non-SCC DFTB (tight binding) run on alpha-quartz SiO2 (P3221) finished: structural energy difference relative to the Ima2 form = -1.27 meV per atom
MEAM (force field) run on Co3Fe (C2/m, no. 12), +1.2% isotropic strain within the (001) plane finished: strain energy per atom = 2.545 meV per atom, average in-plane stress (tensile positive) = 2.987 GPa
GGA-PBEsol run on B1 lithium fluoride (remark: without LO-TO splitting) finished: highest Γ-point phonon frequency = 315 cm-1 [measured: highest zone-centre phonon 305.2 cm⁻¹]
PET-MAD-S 1.6 (machine-learned potential) run on HfSi8Ti3 (C222, no. 21), +1% isotropic strain within the (001) plane finished: strain energy per atom = 2.682 meV per atom, average in-plane stress (tensile positive) = 2.947 GPa
GGA-PBE run on HfN2W (P-6m2, no. 187), under +4.5% shear between [0001] and [11-20] finished: DOS near E_F (about ±0.2 eV) = 0.162 states/eV per atom, average v_F = 2.586 10⁵ m/s, strain energy per atom = 12.45 meV per atom, shear component of the stress tensor = 7.899 GPa
PET-MAD-S 1.6 (machine-learned potential) run on C2SiSn (P3m1, no. 156) finished: mean atomic volume = 13.2 Å³ per atom
DFT-LDA run on HfO6Pb2Ti (Pmm2, no. 25) (remark: doubtful) finished: hole effective mass m_h* harmonically averaged over directions = 0.482 m₀
GGA-PBEsol run on CKPTi2 (P4mm, no. 99), under biaxial strain of -2.25% in the (110) plane, other dimensions fixed finished: lowest ω_opt(Γ) (< 0 if imaginary) = 91.52 cm-1
GGA-PBE run on ScAlN2 (P3m1) finished: lowest ω_opt(Γ) (< 0 if imaginary) = 203.3 cm-1, average high-frequency dielectric constant = 5.863, long-wavelength refractive index n_∞ averaged over polarisation directions = 2.421, birefringence (n_e − n_o) = -0.008
LDA+U run on barium iron tantalate (P4/mmm, no. 123) (remark: not the ground state) finished: DOS near E_F (about ±0.2 eV) = 0.037 states/eV per atom, near-E_F spin polarization = 3.55 %, maximum spin magnetic moment on a single atom = 4.162 μB
DFT-LDA run on Cu2InSb (Pmma, no. 51) finished: formation energy from the elements = 0.07 eV atom⁻¹
DFT-LDA run on MoReS3Se (P3m1, no. 156), under biaxial strain of +1.5% in the (0001) plane, other dimensions fixed finished: DOS near E_F (about ±0.2 eV) = 0.477 states/eV per atom
PBE+D3(BJ) run on WTiSSe3 (P3m1) finished: DOS near E_F (about ±0.2 eV) = 0.204 states/eV per atom
GGA-PBE run on SrCaW2O6 (P4/mmm) (remark: doubtful: it includes the strain energy of another functional's geometry) finished: formation energy from the elements = -2.41 eV atom⁻¹
GGA-PBEsol run on AlN8ScY6 (C2/m, no. 12), under uniaxial strain of -3% in the [001] direction finished: cell parameter a = 21.94 Å, unit-cell parameter b = 3.373 Å, cell parameter along the c axis = 5.641 Å, ρ = 5.729 g/cm^3, nearest-neighbor distance averaged over all atoms = 2.302 Å, shortest Al–neighbor distance in the first coordination shell = 2.184 Å
SCAN run on bismuth telluride, nanosheet, +1% equibiaxial in-plane strain finished: electron affinity (EA) = 4.64 eV
DFT-LDA run on Cl2MoN2Ta (P-6m2, no. 187) finished: DOS near E_F (about ±0.2 eV) = 0.513 states/eV per atom
DFT-LDA run on KNbSe3 (R3m, no. 160) finished: formation energy from the elements = -0.79 eV atom⁻¹
DFT-LDA run on HfO7Sr3Ti (I4mm, no. 107) finished: average high-frequency dielectric constant = 4.828, long-wavelength refractive index n_∞ averaged over polarisation directions = 2.197, birefringence (n_e − n_o) = -0.029
PET-OMAD-S (machine-learned potential) run on otavite (cadmium carbonate) (R-3c, no. 167), under biaxial strain of +1.5% in the (10-10) plane, other dimensions fixed finished: strain energy per atom = 3.312 meV per atom, average in-plane stress (tensile positive) = 2.990 GPa
GGA-PBE run on BaBi6Sr (P4/mmm, no. 123) finished: bulk elastic modulus = 41 GPa
WC run on AuZn3 (P-6m2, no. 187) finished: elastic tensor component C33 = 228.5 GPa, elastic tensor component C44 = 52.69 GPa, VRH Poisson's ratio = 0.340, isotropic aggregate V_P = 4.091 km/s, v_t (polycrystal) = 2.013 km/s, Debye temperature (elastic) = 274.2 K
PET-MAD-S 1.6 (machine-learned potential) run on MoN2W (P3m1, no. 156), +1% isotropic strain within the (0001) plane finished: mean atomic volume = 10.2 Å³ per atom
GGA-PBE run on HfSiO4 (I41/amd), +3.6% uniaxial strain along [100] finished: mean atomic volume = 11.3 Å³ per atom [measured: unstrained HfSiO4 (I41/amd): volume 10.73 Å³/atom (diffraction)]
MACE-MPA-0+D3(BJ) (machine-learned potential) run on AuKS5 (Ibam, no. 72) (remark: doubtful: it relaxed to a cell whose proportions differ from the given one's by over 8%) finished: formation energy from the elements = -0.44 eV atom⁻¹
GGA-PBEsol run on Al2PSb (R3m, no. 160), -1.6% isotropic strain within the (11-20) plane finished: strain energy per atom = 5.451 meV per atom, average in-plane stress (tensile positive) = -2.195 GPa
GGA-PBEsol run on LuO7ScSi2 (C2, no. 5) finished: lowest ω_opt(Γ) (< 0 if imaginary) = 117.3 cm-1
GGA-PBEsol run on BiCaHg (F-43m, no. 216), at the lattice parameters of CaAuBi finished: DOS near E_F (about ±0.2 eV) = 0.587 states/eV per atom, average v_F = 5.792 10⁵ m/s
r²SCAN run on WMoO6 (Fm-3m) finished: mean atomic volume = 13.7 Å³ per atom
RPBE run on LaRh3 (R-3m, no. 166), under 12 GPa pressure finished: DOS near E_F (about ±0.4 eV) = 0.940 states/eV per atom
GGA-PBE run on Sb2Zn (Pa-3, no. 205) finished: mean atomic volume = 25.8 Å³ per atom
PET-OMAD-S (machine-learned potential) run on GaAl7 (P4/mmm) finished: bulk elastic modulus = 79 GPa